Calculated properties

* SrBiO2Cl in No. 123: r2SCAN+rVV10 cell volume per atom 19.6 Å3/atom
* Ra3Al2Ge2 in Immm: DFT (r2SCAN) cell volume per atom 34.4 Å3/atom
* SrZnO2 in No. 62: DFT (r2SCAN) cell volume per atom 13.8 Å3/atom [measured: volume = 13.90 Å³/atom (diffraction)]
* NiAuAl4 in No. 141: DFT (r2SCAN) cell volume per atom 16.5 Å3/atom
* TiOF2 in C2/m: DFT (r2SCAN) cell volume per atom 11.4 Å3/atom
* Cs4PtAu3 in No. 12: r2SCAN+rVV10 cell volume per atom 37.5 Å3/atom
* Zr11Ga5 in I422: DFT (PBE) cell volume per atom 20.6 Å3/atom
* Li5Pt6P6 in Im-3m: DFT (PBEsol) cell volume per atom 15.0 Å3/atom